Hf3Nb4N7 (C2/m)
functional: DFT-PBEsol
atomic volume: 11.0 Å³ per atom

CoCuAs (F-43m)
functional: PET-OMat-S (machine-learned potential)
atomic volume: 14.2 Å³ per atom

rock-salt HgS (Fm-3m)
functional: HSE06+D3(BJ)
atomic volume: 20.1 Å³ per atom
experiment: HgS (F-43m): volume = 25.05 Å³/atom (diffraction)

Ru₄PtNi (Pm), ordered Pm structure
functional: MACE-MPA-0 (machine-learned potential)
atomic volume: 13.7 Å³ per atom